Compound & Symmetry & Case & Functional & Remark & Volume per atom [Å^3/atom] & measured \\
\hline
Zr2Ge & I4/mcm, #140 & - & optB86b-vdW & - & 19.8 & - \\
Y3Au2 & Cmmm, #65 & - & r2SCAN & - & 26.7 & Y3Au2 (P4/mbm): volume 25.38 Å³/atom (293 K, diffraction) \\
fcc Ir & Fm-3m & -0.8% biaxial strain in the (111) plane & MEAM (force field) & - & 14.0 & unstrained Ir (Fm-3m): volume 14.15 Å³/atom (diffraction) \\
Ti3MoW2Ge2Si & Amm2 & - & LDA & - & 14.9 & - \\
Mn2CoIn & F-43m & -1% biaxial strain in the (111) plane & r2SCAN+rVV10 & not the ground state & 14.2 & - \\
RbIn4I5 & I4/m & +1.5% biaxial strain in the (001) plane & r2SCAN & - & 45.3 & - \\
C5N4 & R3c, #161 & at 0.5 GPa & r2SCAN+D3(BJ) & - & 13.5 & - \\
Cd2PbSe2S2 & Fmm2, #42 & - & LAK & - & 30.3 & - \\